bytízite (Cu3SbSe3), neutral v_Cu
functional: r2SCAN
change in total cell magnetization due to one vacancy: 0.00 Bohr magnetons

Ga8CrV7O24 in P-3m1, no. 164
functional: r2SCAN+U
remark: the magnetic order is undecided
largest atomic magnetic moment: 2.55 Bohr magnetons
magnetisation μ0M: 0.48 T
energy change from FM to the most stable non-FM ordering: 0.0 meV per magnetic atom

Ag3CdIn in P2_1/m, no. 11, (10-3) facet, slab: large
functional: RPBE
remark: relaxed again to a volume 9% larger than its try's
OH adsorption energy (RPBE): 0.45 eV
OOH adsorption energy (RPBE): 3.85 eV
RPBE adsorption energy difference (OH minus OOH): -3.396 eV

Cu5Ge2S7 in C2, no. 5
functional: HSE06
total magnetic moment per atom: 0.00 μ_B/atom

Co4Ni15Ge in P4/mmm, no. 123, Mg_i
functional: r2SCAN
remark: with one Co atom pushed out of its site, with the framework broken
interstitial magnesium binding energy: -3.38 eV

Hf7Ti16IrO48 in P1, no. 1
functional: r2SCAN
calculated Eg: 0.62 eV

OF2 in Aea2, no. 41
functional: r2SCAN+rVV10
ΔEf: -0.02 eV per atom

Fe5Sn in Cmmm, no. 65, (010) facet
functional: r2SCAN
surface formation energy: 1.82 J/m^2

Na3GeTe3 in C2/c, no. 15
functional: r2SCAN
ε∞ (r2SCAN): 6.32

Sc3Se in P-6m2
functional: r2SCAN
bulk elastic modulus: 66 GPa

Mg5CdS6 in P31m, no. 157
functional: HSE06
calculated Eg: 4.12 eV

Ca3Ga2N4 in C2/c, no. 15
functional: r2SCAN
calculated Eg: 2.56 eV

Y4Al2N in I4/mmm, no. 139
functional: PBEsol
mass density: 4.26 g/cm³
energy above the lowest-energy combination of other phases: 167 meV/atom
D(EF): 0.60 per eV per atom

Al2GeS in I-42d, no. 122
functional: the study of doping limits (r2SCAN, against HSE06's band edges)
E_CBM − E_pin for n-type doping: 0.07 eV
p-type doping limit relative to the valence band maximum: 0.33 eV
larger of the n-type and p-type doping limits: 0.33 eV

Ho2Ni2Si in C2/c, no. 15
functional: r2SCAN
ΔEf: -0.68 eV per atom

Sr3Al2O6 in I4/mmm, no. 139, (001) facet
functional: r2SCAN+rVV10
surface formation energy: 0.86 J/m^2

LaNi5Ge3 in Cmcm, no. 63, N_i
functional: r2SCAN
interstitial nitrogen binding energy: -0.59 eV
excess volume of the cell with one added N atom over the pristine cell: 7.9 Å3
change in total magnetic moment of the cell on adding one N atom: 0.00 Bohr magnetons

HfCuGeAs in P4/nmm, no. 129, (113) facet
functional: r2SCAN
work function φ: 4.61 eV

SrAl12 in I4/mmm
functional: r2SCAN
cell volume per atom: 18.0 Å^3/atom

B2 CaCd in Pm-3m
functional: derived from r2SCAN, and from the RPA on the lowest face (on RPBE's orbitals, with r2SCAN's relaxation)
shear modulus × atomic spacing / surface energy (RPA): 8.25

Fe3Ni4Ga in I4/mmm, (100) surface
functional: r2SCAN
work function φ: 4.31 eV

Sr4MoO6 in R-3c, no. 167
functional: r2SCAN+rVV10
mass density: 5.48 g/cm³
energy above the lowest-energy combination of other phases: 45 meV/atom
cohesive energy per atom: 5.65 eV per atom

Sn(SCN)2 in P-1, no. 2
functional: r2SCAN+rVV10
cell volume per atom: 19.4 Å^3/atom
experiment: volume 19.85 Å³/atom (diffraction)

PrRh2Ge2 in I4/mmm
functional: r2SCAN
cell volume per atom: 18.3 Å^3/atom
experiment: volume 17.95 Å³/atom (diffraction)